Crystal	Space group	System	Method	Remark	Result	observed
S3SeZn4	P3m1, #156	under biaxial strain of +2% in the (0001) plane	GLLB-SC	-	computed lowest direct bandgap 2.538 eV	-
CoCu3	Cmmm, #65	-	EAM (force field)	-	volume 12.1 Å³/atom	-
titanium dioxide	Pnma, #62	-	GFN1-xTB (tight binding)	doubtful: it relaxed to a cell whose proportions differ from the given one's by over 8%	computed lowest direct bandgap 2.125 eV	TiO2 (anatase, I41/amd): smallest direct gap 3.98 eV (experiment quoted from earlier work)
MnMoP2	P-3m1	-	DFT (PBEsol)	-	enthalpy of formation -0.65 eV per atom	-
indium monotelluride	C2/m, #12	under biaxial strain of -0.75% in the (001) plane	PBE+D3(BJ)	-	unit cell dimension a 12.29 Å; lattice parameter b 4.423 Å; lattice constant c 4.779 Å; calculated density 6.596 g/cc; mean NN distance 2.871 Å; minimum first-shell coordination distance d_min of Te 2.901 Å	unstrained InTe (I4/mcm): density 6.29 g/cm³ (298 K)
CrO6W	I4/mmm, #139	under 7.5 GPa	DFT (PBEsol)	doubtful	DOS within ~0.4 eV of EF 0.340 states/eV per atom	-
Al3B4N7	Cm, #8	-	rVV10	-	volume 11.2 Å³/atom	-
Ba3ZrTi2O9	Cmm2	-	PW91	-	volume 14.0 Å³/atom	-
Ba2LaRuO6	P-1	-	DFT (PBEsol)	-	largest local magnetic moment (spin contribution) 1.948 Bohr magnetons	ordered moment 1.96 μB (powder, for Ru, neutron diffraction)
O9Pb3SnZr2	Cmmm, #65	-	r2SCAN meta-GGA	-	calculated density 8.329 g/cc; mean NN distance 2.184 Å; unit cell dimension a 5.851 Å; lattice parameter b 17.59 Å; lattice constant c 4.134 Å; average nearest-neighbor distance at the 6-coordinate Sn site 2.043 Å	-
Ta3CN2	Amm2	-	DFT (PBEsol)	-	maximum distance from N to its first-shell neighbors 2.172 Å	-
rutile-type manganese(II) fluoride	-	-	PBE0	-	computed band gap 5.63 eV	band gap 9.0 eV (rutile)
FeRuSe4	P2/m, #10	-	r2SCAN meta-GGA	-	lowest optical-branch frequency at the BZ center (negative for an imaginary mode) 140.2 1/cm	-
Al2SSe	P-6m2, #187	-	PBEsol+D3(BJ)	-	harmonic mean of the directional hole effective masses 0.432 m_0	-
AlSb	Cmcm	-	PET-OMat-S (machine-learned potential)	-	lowest optical-branch frequency at the BZ center (negative for an imaginary mode) 43.59 1/cm	-
Cu4In3Sn	Pmm2, #25	under uniaxial strain of -2.4% in the [001] direction	r2SCAN meta-GGA	-	volume 17.6 Å³/atom	-